[r2SCAN] Ag2 Ga2 S3 Te1 (C2, monoclinic), (010) plane strained biaxially by -1.5%: energy relative to the unstrained cell = 2.167 meV/atom, mean in-plane stress, positive in tension = -0.988 GPa
[PBEsol] Ca1 Ga6 Pt1 (P4/mmm, tetragonal): energy of formation = -0.48 eV per atom
[PBEsol] O6 V2 Zn1 (C2, monoclinic) (remark: doubtful: this method may have relaxed the cell to another structure than the given one; without LO-TO splitting): top optical phonon = 984 cm⁻¹ [measured: O6 V2 Zn1 (C2/m): highest zone-centre phonon = 914 cm⁻¹ (powder, Raman)]
[vdW-DF2] Au2 Hf1 Pt1 (P4/mmm, tetragonal) (remark: doubtful: it relaxed to a cell whose proportions differ from the given one's by over 8%): elastic constant C44 = 9.98 GPa
[HSE06] Hg3Cd5S5Se3 (P3m1), on the lattice of Hg3Zn5S5Se3: calculated band gap = 1.02 eV
[HSE06] C1 N1 Nb1 Ta1 (Pmn21, orthorhombic): density of states within about 0.2 eV of the Fermi level = 0.282 states/eV per atom
[vdW-DF-cx] Br7 I1 Mg2 V2 (Cm, monoclinic) (remark: not the ground state; doubtful: it includes the strain energy of another functional's geometry): energy of mixing from MgVI4 and MgVBr4 in the P2/m structure = 4.256 meV/atom
[GW (G₀W₀@r2SCAN)] Cd2 Se1 Te1 (P3m1, trigonal): calculated smallest direct gap = 1.143 eV